First-principles data

Compound; Space group; System; Theory; Remark; Result; experiment
CaMg; R-3m, rhombohedral; (11-20) facet, d_slab = 14.8 Å; GGA-PBE; doubtful; density of states within about 0.2 eV of the Fermi level 1.042 states/eV per atom; -
Ba4SrCdO6; Pmmm, orthorhombic; -; GGA-PBEsol; -; formation energy -2.37 eV/atom; -
ordered Hf0.5Ti0.5Si2; F222, orthorhombic; -; PET-MAD-S 1.6 (machine-learned potential); -; formation energy -0.48 eV/atom; -
rutile TiO2; P42/mnm; (110) surface, 9.7 Å film; GGA-PBE; -; ionization potential 7.49 eV; ionisation energy = 8 eV ((110) face)
HfCoSi; F-43m; Ta substituting for Hf, 1 in 8; PET-OMat-S (machine-learned potential); -; substitution energy -0.16 eV; -
ordered BiSbS0.5Te2.5; Pm, monoclinic; -; PBE+D3(BJ); -; volume 31.5 Å³/atom; -
MgCu3S2Se2; P3m1, trigonal; Bi substitutional on Mg, on 1 of 4 sublattice sites; PET-OMat-S (machine-learned potential); -; substitution energy 2.25 eV; -
ordered GeSe0.75Te0.25; Cmc21, orthorhombic; 2D sheet, 1 layer thick; rev-vdW-DF2; -; ionization potential 4.59 eV; -
skutterudite CoAs3; Im-3; neutral As-on-Co antisite, 32-atom cell, Co-rich; MACE-MPA-0+D3(BJ) (machine-learned potential); -; formation energy 3.42 eV; -
ZnIn2S4; Fd-3m, cubic; -; DFT-LDA; -; lattice constant a 10.46 Å; a = 10.622 Å
rock salt ZrN; -; (1 1 0) facet, d_slab = 9.8 Å; PET-OMAD-S (machine-learned potential); -; surface energy 2.83 J/m2; -
LiBO2; P21/c; (010) surface, 8.7 Å film; PET-OMat-S (machine-learned potential); -; surface energy 0.58 J/m2; -
SrAl2Si2; P-3m1, trigonal; -; GGA-PBE; -; density of states within about 0.4 eV of the Fermi level 0.142 states/eV per atom; -
AgBiO2; C2/m, monoclinic; (0 1 0) facet, d_slab = 5.3 Å; DFT-LDA; -; ionization potential 5.08 eV; -
HfTi2N3; I4/mmm, tetragonal; (1 1 0) facet, d_slab = 4.3 Å; GGA-PBE; doubtful: it includes the strain energy of another functional's geometry; surface energy 1.33 J/m2; -
Ag; C2/m, monoclinic; (1 0 0) facet, d_slab = 8.8 Å; GGA-PBE; -; "mean distance to the nearest neighbour 2.861 Å; distance between the film's outermost nuclei 7.120 Å; shortest distance between two atoms 2.858 Å"; -